Calculated properties

IrSn2 in Fm-3m; HSE06; lattice constant a 6.343 Å [measured: a = 6.34 Å (cF12)]
W₁₀O₂₉ in P2/m; B3LYP; volume 14 Å³ per atom [measured: volume = 13.67 Å³/atom (diffraction)]
B11 AuTi in P4/nmm; r2SCANh; volume 17 Å³ per atom [measured: AuTi (Pm-3m): volume = 17.23 Å³/atom (diffraction)]
D022 TiAl3 in I4/mmm; optB88-vdW; energy of formation -0.4 eV per atom [measured: formation enthalpy = -34 kcal/mol, or -0.369 eV/atom]
chalcopyrite copper iron sulfide; BLYP; spin moment of Fe 3.03 μB [measured: ordered moment = 3.85 μB (chalcopyrite, tetragonal, for Fe, powder neutron diffraction)]
ReCl₃ (rhenium trichloride) in R3̄m; HSEsol (remark: it relaxed far from the starting structure); calculated least direct gap 1.80 eV
Magnéli phase tetratitanium heptoxide; r2SCAN+D4; volume 10 Å³ per atom [measured: volume = 10.57 Å³/atom (diffraction)]
Nb₂C (diniobium carbide) in Pnma; HSEsol; lattice constant a 10.850 Å; lattice constant b 3.056 Å; lattice constant c 4.932 Å
cubic barium titanate; vdW-DF3-opt2; volume 13 Å³ per atom [measured: volume = 12.87 Å³/atom (diffraction)]
wurtzite gallium nitride; vdW-DF2; isotropic shear modulus 99.8 GPa; isotropic Young's modulus 243 GPa; isotropic Poisson's ratio 0.219; elastic constant C11 291 GPa; elastic constant C12 87.4 GPa; elastic constant C13 55.9 GPa [measured: shear modulus = 123 GPa (isotropic average of measured elastic constants), Young's modulus = 323 GPa (single crystal, 298 K), Poisson's ratio = 0.23 (wurtzite), C11 = 359.4 GPa (wurtzite, single crystal, 303 K, resonant ultrasound spectroscopy with laser-Doppler interferometry), C12 = 145 GPa (wurtzite, single crystal, bulk), C13 = 110 GPa (wurtzite, 298 K)]
rock-salt indium monotelluride; optB88-vdW (remark: the same as its TO mode, since it is a metal in this method); LO phonon at Γ 80.4 cm⁻¹
portlandite calcium hydroxide; r2SCAN; energy of formation -2.0 eV per atom [measured: formation enthalpy = -986.09 kJ/mol, or -2.044 eV/atom (portlandite, 298 K)]
sillenite TiBi₁₂O₂₀; BLYP; lattice constant a 10.569 Å [measured: a = 10.188 Å (X-ray diffraction)]
VPbO₃Cl in Pnma; PBE+D3; energy of formation -1.9 eV per atom
CrLiGe₂O₆ in P2₁/c; HSE06+D3 (remark: in its own antiferromagnetic order); net moment 0.0 μB per atom
Ag₂Gd in I4/mmm; revPBE; lattice constant a 3.816 Å; lattice constant c 9.506 Å [measured: a = 3.728, c = 9.296 Å (MoSi2 type, X-ray diffraction)]
ilmenite NaBiO3 in R-3; r2SCAN; calculated least direct gap 1.85 eV
orthorhombic iridium monosilicide; rVV10; lattice constant a 5.611 Å; lattice constant b 3.335 Å; lattice constant c 6.333 Å [measured: a = 5.546 Å (powder, on the paper's own axes)]
inverse spinel copper ferrite in Imma; B3LYP; spin moment of Cu 0.69 μB; spin moment of Fe 3.92 μB
cubic boron antimonide; r2SCAN; calculated least direct gap 2.83 eV
blue vitriol (CuSO₄·5H₂O); LDA; calculated band gap 0.7 eV
rock-salt sodium bromide; r2SCAN0; TO phonon at Γ 138 cm⁻¹ [measured: zone-centre TO phonon = 134 cm⁻¹ (infrared reflectivity oscillator fit)]
Rh2FeSn in I4/mmm; r2SCAN, corrected for spin-orbit coupling; energy of formation -0.4 eV per atom
layered perovskite distrontium ruthenate in I4/mmm; BEEF-vdW; isotropic shear modulus 64.1 GPa; isotropic Young's modulus 164 GPa; isotropic Poisson's ratio 0.278; elastic constant C11 227 GPa; elastic constant C12 83.9 GPa; elastic constant C13 69.2 GPa [measured: shear modulus = 66.8 GPa (a Voigt average, at room temperature, from the elastic constants, on a single crystal), C11 = 232 GPa (single crystal, 300 K, resonant ultrasound spectroscopy), C12 = 128 GPa (single crystal, 4 K, pulse-echo ultrasound), C13 = 71 GPa (300 K, resonant ultrasound spectroscopy)]